{"compound": "Al2Cr3O12", "space_group": "Pbcn", "method": "HSE06", "calculated band gap E_g [eV]": 3.78}
{"compound": "CaRh2Zn3(21-31) slab", "space_group": "P6/mmm", "method": "PBEsol", "work function φ [eV]": 3.97}
{"compound": "MgIn10Se10S6", "space_group": "P2/m", "method": "HSE06", "calculated band gap E_g [eV]": 0.70}
{"compound": "TaZn2P3", "space_group": "Cmc21", "method": "HSE06", "calculated band gap E_g [eV]": 0.66}
{"compound": "GeAs2O7", "space_group": "P2_1", "system": "neutral vacant oxygen site (VO), O-rich", "method": "r2SCAN", "defect formation enthalpy ΔH_f [eV]": 2.00}
{"compound": "CaZn4O5", "space_group": "Cmc21", "method": "HSE06", "ΔE_f [eV/atom]": -1.80}
{"compound": "Ti6Mo2N9", "space_group": "Immm", "method": "r2SCAN", "ΔE_f [eV/atom]": -1.48}
{"compound": "AgAlO2", "space_group": "P63/mmc", "system": "start: HSE06", "method": "GW (G0W0@HSE06)", "calculated band gap E_g [eV]": 3.37, "measured": "AgAlO2 (Pna21): optical gap 2.8 eV (give or take 0.1, at an unstated temperature, by diffuse reflectance, on a powder)"}
{"compound": "Sr3PbO4", "space_group": "Fmm2", "method": "HSE06", "calculated band gap with SOC [eV]": 2.82, "formation energy with respect to competing phases [meV atom⁻¹]": 19}
{"compound": "NH4Mo3S6·NH3", "space_group": "P1", "method": "r2SCAN+rVV10", "largest atomic magnetic moment [μ_B]": 0.45, "net magnetization [T]": 0.00, "energy by which FM order is favored over the best competing order [meV per magnetic atom]": -10}
{"compound": "Y2AlSiSe4", "space_group": "P-3m1", "system": "neutral vacant selenium site (VSe)", "method": "HSE06", "ΔM_tot per vacancy [μ_B]": 0.00}
{"compound": "SrNd2Ga2O7", "space_group": "P4_2/mnm", "method": "r2SCAN", "remark": "4f moments left out", "magnetic moment per atom [Bohr magnetons per atom]": 0.00}
{"compound": "MoTe", "space_group": "P63/m", "system": "(11-20) surface", "method": "r2SCAN", "surface energy γ [J m⁻²]": 0.05}
{"compound": "ZrCrGe", "space_group": "Pnma", "method": "r2SCAN", "bulk modulus B_0 [GPa]": 122}
{"compound": "GaGeS(0001) slab", "space_group": "R-3m", "method": "r2SCAN+rVV10", "surface energy γ [J m⁻²]": 0.13}
{"compound": "CsTiTa2S6", "space_group": "P-62m", "method": "r2SCAN", "bulk modulus B_0 [GPa]": 39}
{"compound": "Re2C", "space_group": "P63/mmc", "system": "(10-13) surface", "method": "r2SCAN", "surface energy γ [J m⁻²]": 3.96}
{"compound": "Li3In3SiTe4Se4", "space_group": "Pc", "method": "r2SCAN+rVV10", "bulk modulus B_0 [GPa]": 26}
{"compound": "Mg27Cd8PoTe36", "space_group": "Pm", "method": "HSEsol", "magnetic moment per atom [Bohr magnetons per atom]": 0.00}
{"compound": "T2-MgAl2C2", "space_group": "P-3m1", "system": "face: (0 0 1)", "method": "r2SCAN", "relative area of the {0001} form in the equilibrium morphology [%]": 26}
{"compound": "SrLaHfIrO6", "space_group": "Pc", "method": "r2SCAN", "magnetic moment per atom [Bohr magnetons per atom]": 0.00}
{"compound": "CsK3Si2As4", "space_group": "Cm", "method": "r2SCAN+rVV10", "ΔE_f [eV/atom]": -0.58}
{"compound": "(AsH3)(H2S)3(As4S4)4", "space_group": "P1", "method": "r2SCAN+rVV10", "magnetic moment per atom [Bohr magnetons per atom]": 0.00}
{"compound": "ZnAl2O4 spinel", "method": "r2SCAN", "r2SCAN-calculated ε_inf": 3.22}
{"compound": "LiZn5Ti12O30", "space_group": "Cm", "method": "r2SCAN", "remark": "the magnetic order is undecided", "largest atomic magnetic moment [μ_B]": 0.11, "magnitude of the spin polarisation P at the Fermi energy [%]": 80}
{"compound": "MgAl2SiO6", "space_group": "R3", "method": "HSE06", "calculated minimum direct band gap [eV]": 7.96}
{"compound": "TiTcO4", "space_group": "P-42_1m", "method": "r2SCAN", "bulk modulus B_0 [GPa]": 241}
{"compound": "HgGa2O4", "space_group": "Pnma", "method": "r2SCAN", "ΔE_f [eV/atom]": -1.56}
{"compound": "Li2CdSiO4", "space_group": "I-42m", "method": "r2SCAN", "volume [Å³ per atom]": 10.7, "measured": "Li2CdSiO4 (Pnma): volume 11.11 Å³/atom (diffraction)"}
{"compound": "NaBa24N8F23(001) slab", "space_group": "Cm", "method": "r2SCAN", "remark": "may be polar", "surface energy γ [J m⁻²]": 0.31}
{"compound": "Cs2Ba3Ag3Au15", "space_group": "R3m", "method": "r2SCAN+rVV10", "bulk modulus B_0 [GPa]": 40}
{"compound": "LaYI2Cl4", "space_group": "R32", "method": "HSE06", "volume [Å³ per atom]": 45.7}